Simulation summary

compound & symmetry & system & expt. & method & remark & theoretical energy gap [eV] \\
\hline
Ba$_{2}$Rh$_{2}$Zn & R-3m & (0001)-plane biaxial strain: -2.4% & - & PBEsol & - & 0.00 \\
NaHSe & I4mm & - & - & LDA & - & 1.74 \\
LaFeAl$_{4}$Ge$_{2}$ & R-3m & - & - & optPBE-vdW & - & 0.00 \\
AlB2-type TiB$_{2}$ & P6/mmm & (10-10)-plane biaxial strain: +1.2% & unstrained TiB2 (P6/mmm): band gap 0 eV (a metal, no gap) & HSEsol & - & 0.00 \\
Mg$_{3}$ZnGe$_{2}$O$_{8}$ & Cm & - & - & LDA & - & 2.62 \\
Cd$_{3}$BiBr$_{2}$Cl & Pm & - & - & TASK & - & 1.02 \\
CdMn$_{2}$TiO$_{6}$ & R3 & - & - & evGW@r²SCAN & - & 3.10 \\
delafossite YCuO$_{2}$ & R-3m & - & YCuO2 (phase not stated): optical gap 3.5 eV & HSEsol & - & 3.91 \\
Cd$_{3}$Se$_{2}$Te & P3m1 & - & - & WC & doubtful: the gap is so narrow that the bands may be crossed or inverted & 0.14 \\
Mg5ZnO6 & P4/mmm & +3% biaxial strain in the (001) plane & - & HSE06 & - & 4.64 \\
ThNF & R-3m & - & band gap 3.0 eV (approximate experimental value) & HSE06 & - & 3.29 \\
MgPtSn & F-43m & - & - & LDA & - & 0.00 \\
ZnGaAlS$_{2}$O$_{2}$ & C2 & (001)-plane biaxial strain: -1% & - & rSCAN & - & 1.82 \\
1T-TiSe2 & P-3m1 & +2.4% uniaxial strain along [1-100] & unstrained TiSe2 (1T, normal (undistorted) phase, P-3m1): band gap 0.08 eV (single crystal, ARPES) & HSE06+D3(BJ) & - & 0.00 \\
BaMgBiF & P4/nmm & +2% biaxial strain in the (001) plane, other dimensions held & unstrained BaMgBiF (LaOAgS-type (1111) tetragonal, P4/nmm): band gap 0.9 eV (powder, diffuse reflectance) & HSE06 & - & 1.52 \\
Mn$_{4}$InAl & Cmmm & - & - & HSE06 & doubtful: it relaxed to a cell whose proportions differ from the given one's by over 8% & 0.00 \\